Task: estimate the revPBE result for rhombohedral KIO$_3$ (remark: it relaxed far from the starting structure).
Answer: heat of formation -0.79 eV per atom
In experiments on KIO3 (P1), the formation enthalpy is -508.2 kJ/mol, or -1.053 eV/atom (298 K).

Q: What does vdW-DF3-opt2 give for GdSi (space group Pnma)?
A: The heat of formation is -0.82 eV per atom.

Task: estimate the r²SCAN+D3 result for orthopyroxene MnGeO$_3$ (remark: D3 may have made this false).
Answer: heat of formation -1.93 eV per atom

Task: estimate the PBE+U result for fluorite TbO2 (space group Fm-3m) (4f electrons in the valence).
Answer: heat of formation -2.65 eV per atom
In experiments on it, the formation enthalpy is -971.5 kJ/mol (298 K).

Task: estimate the r²SCAN+U result for gaspéite (NiCO$_3$).
Answer: heat of formation -1.51 eV per atom
As measured, it has a formation enthalpy of -689.1 kJ/mol (single crystal, 298 K).

Q: What does r²SCAN+rVV10, corrected for spin-orbit coupling give for tetragonal TlSe (space group I4/mcm)?
A: The heat of formation is -0.33 eV per atom.
In experiments on TlSe (I4/mcm), the formation enthalpy is -61 kJ/mol (α, 298.15 K, electrochemical cell).

Task: estimate the HSE06, corrected for spin-orbit coupling result for orthorhombic Sr$_2$Bi$_2$O$_5$ (space group Pnma).
Answer: heat of formation -1.88 eV per atom

Task: estimate the LAK result for trigonal MnBr$_2$ (space group P-3m1).
Answer: heat of formation -1.28 eV per atom
In experiments on MnBr2 (P-3m1), the formation enthalpy is -385.8 kJ/mol (C6, 298.15 K).

Task: estimate the DFT (LDA) result for HgF2 (space group Fm-3m).
Answer: heat of formation -1.58 eV per atom
Experimentally, HgF2 (Fm-3m) has a formation enthalpy of -422.6 kJ/mol (fluorite (C1), 298.15 K).

Q: What does vdW-DF-cx give for orthorhombic Ba2SiO4 (space group Pnma)?
A: The heat of formation is -3.15 eV per atom.
In experiments on it, the formation enthalpy is -3.3644 eV/atom (orthorhombic, 298 K).

Q: What does DFT (r2SCAN) give for Mg2Cu (space group Fddd)?
A: The heat of formation is -0.10 eV per atom.
Measurements on it find a formation enthalpy of -28.8 kJ/mol, or -0.0995 eV/atom (298 K).

Task: estimate the revPBE+D3 result for C40 TaSi$_2$ (space group P6$_4$22).
Answer: heat of formation -0.70 eV per atom
Experiment gives it a formation enthalpy of -27.9 kcal/mol (298 K).

Task: estimate the PBE0 result for orthorhombic Os$_2$Si$_3$ (space group Pbcn).
Answer: heat of formation -0.60 eV per atom
As measured, it has a formation enthalpy of -49.5 kcal/mol (298 K).

Q: What does vdW-DF-cx give for CsInCl3 (space group I4/m)?
A: The heat of formation is -1.63 eV per atom.

Task: estimate the MS2 result for B2 IrAl (space group Pm-3m).
Answer: heat of formation -0.94 eV per atom
Experimentally, IrAl (Pm-3m) has a formation enthalpy of -185.5 kJ/mol (powder, direct synthesis calorimetry).

Task: estimate the r²SCAN, corrected for spin-orbit coupling result for 1T-PtS$_2$.
Answer: heat of formation -0.45 eV per atom
Measurements on it find a formation enthalpy of -108.8 kJ/mol.

Task: estimate the BEEF-vdW, with its ensemble's spread result for hexagonal Y$_5$Si$_3$ (space group P6$_3$/mcm).
Answer: heat of formation -0.72 eV per atom

Task: estimate the SCAN result for cubic MgS (space group F-43m).
Answer: heat of formation -1.66 eV per atom
In experiments on MgS (Fm-3m), the formation enthalpy is -351.6 kJ/mol (298 K).

Q: What does r²SCANh give for trigonal Ba$_3$NiTa$_2$O$_9$ (space group P-3m1)?
A: The heat of formation is -3.11 eV per atom.

Task: estimate the r²SCAN-L result for CdI2-type GeI$_2$.
Answer: heat of formation -0.31 eV per atom
As measured, it has a formation enthalpy of -92 kJ/mol (298 K).

Q: What does BEEF-vdW give for orthorhombic RhGe (space group Pnma)?
A: The heat of formation is -0.50 eV per atom.
Experiment gives it a formation enthalpy of -113.8 kJ/mol (direct synthesis calorimetry).

Q: What does RPBE give for trigonal Mg$_3$Sb$_2$ (space group P-3m1)?
A: The heat of formation is -0.38 eV per atom.
In experiments on it, the formation enthalpy is -313 kJ/mol (trigonal, 298 K).

Task: estimate the hybrid DFT (HSE06) result for double perovskite Ba$_2$MgWO$_6$ (space group Fm-3m).
Answer: heat of formation -2.79 eV per atom

Task: estimate the DFT-PBE result for inyoite (CaB$_3$O$_3$(OH)$_5$·4H$_2$O).
Answer: heat of formation -1.56 eV per atom